Compound, Symmetry, Case, Method, Remark, ω_max(Γ) [1/cm], measured
S5 Se1 Sn1 Zr2, P3m1, under 1 GPa, PET-OMAD-S+D3(BJ) (machine-learned potential), without LO-TO splitting, 358, -
ordered PtS₀.₅Se₀.₅, P-4m2, -, PBEsol, without LO-TO splitting, 432, -
Cd6 S3 Se1 Te2, C2, strained +2.4% in shear between [100] and [010], HSE06, without LO-TO splitting, 265, -
Mo1 O4 Zn1, I4₁/a, -, r2SCAN+rVV10, without LO-TO splitting, 868, "Mo1 O4 Zn1 (P2/c): highest zone-centre phonon = 878 cm⁻¹ (powder, FT-Raman)"